Computed values

1. In2FeS4 (space group #227), uniaxial strain ∥ [001]: +2.4%: GGA-PBEsol net spin moment 0.57 Bohr magnetons per atom
2. MnSb2Se4 (space group #12), moments aligned ferromagnetically: DFT-LDA net spin moment 0.71 Bohr magnetons per atom
3. CrS2 (space group #227), moments aligned ferromagnetically: DFT-LDA net spin moment 0.67 Bohr magnetons per atom
4. VTaTi2S8 (space group #35): GGA-PBE net spin moment 0.12 Bohr magnetons per atom
5. NiMnAs2S6 (space group #5): rev-vdW-DF2 net spin moment 0.11 Bohr magnetons per atom
6. Al5CoNi (space group #160): AM05 net spin moment 0.07 Bohr magnetons per atom
7. V3In3Ni2O14 (space group #157): PBE+U net spin moment 0.00 Bohr magnetons per atom
8. PrOCl (space group P4/nmm): TPSS net spin moment 0.67 Bohr magnetons per atom
9. NiCrO4 (space group Cmcm), +1.6% biaxial strain in the (001) plane: GGA-PBE net spin moment 0.33 Bohr magnetons per atom
10. MoLu2N2O2 (space group #187), at a pressure of 2.5 GPa: LAK net spin moment 0.18 Bohr magnetons per atom
11. NaFeS2O8 (space group P-3m1): PBE+U net spin moment 0.00 Bohr magnetons per atom
12. CrTi4Sr5O15 (space group #65): PBE+U net spin moment 0.09 Bohr magnetons per atom
13. NbMoIr3Co3 (space group Pm): r²SCAN net spin moment 0.37 Bohr magnetons per atom
14. GaMn3Li2O8 (space group #13): PBE+U net spin moment 0.71 Bohr magnetons per atom
15. Co2Sn (space group P63/mmc), at 10 GPa: GGA-PBEsol net spin moment 0.34 Bohr magnetons per atom; vs expt.: Co2Sn (P63/mmc) at ambient pressure: saturation moment per atom 0.2667 μB (polycrystal, 10 K, magnetometry)
16. Al24CuCr (space group #12): GGA-PBE net spin moment 0.00 Bohr magnetons per atom
17. CrSe2, sheet: DFT-LDA (remark: not the ground state) net spin moment 0.69 Bohr magnetons per atom
18. MnSn2 (space group I4/mcm): revTPSS net spin moment 0.72 Bohr magnetons per atom
19. Pd2FeMn (space group #47): GGA-PBE net spin moment 0.00 Bohr magnetons per atom
20. NiCuCaF6 (space group #163): PBE+U net spin moment 0.33 Bohr magnetons per atom
21. Al4NiCo2Mn (space group #65): GGA-PBEsol net spin moment 0.09 Bohr magnetons per atom
22. VNiP2S6 (space group C2): r2SCAN+rVV10 net spin moment 0.10 Bohr magnetons per atom
23. Mn2Sc2N3Cl3 (space group #187): PBE+U net spin moment 0.73 Bohr magnetons per atom
24. Ni5CoO6 (space group #164), under biaxial strain of -1.2% in the (0001) plane: GGA-PBEsol net spin moment 0.08 Bohr magnetons per atom